According to PBEsol, rhombohedral Co3Pd [R-3m] has a net moment of 1.35 μB/atom. According to LDA, tetragonal CrS2 [I-42d] has a net moment of 0.65 μB/atom. At the r2SCAN level, rhombohedral GaCoLa2O6 [R-3] shows a net moment of 0.00 μB/atom. At the LDA level, a sheet of H2FeO2 (-1% biaxial strain in its plane) shows a net moment of 0.80 μB/atom. According to LDA, tetragonal Ru2Ba3O7 [I4/mmm] (remark: doubtful) has a net moment of 0.02 μB/atom. According to PBE, CoNiCu2 [Pmm2] (+1.5% uniaxial strain along [001]) has a net moment of 0.50 μB/atom. At the LDA level, L10 FeNi [P4/mmm] (+1.5% [001] uniaxial strain) shows a net moment of 1.58 μB/atom. Measurements on unstrained FeNi (alloy, Fm-3m) find a saturation moment per atom of 1.64 μB (magnetic induction). At the PBE+U level, YZn3CoO6 [R3m] shows a net moment of 0.00 μB/atom. At the revPBE level, a two-dimensional crystal of Hf2VS6 shows a net moment of 0.11 μB/atom. At the PBE+U level, K2Nb4V2O13 [C2/m] shows a net moment of 0.00 μB/atom. According to PBE, orthorhombic Ag3Mn [Cmmm] (remark: not the ground state) has a net moment of 1.01 μB/atom. According to PBEsol, cubic ReMgSr2O6 [Fm-3m] has a net moment of 0.09 μB/atom.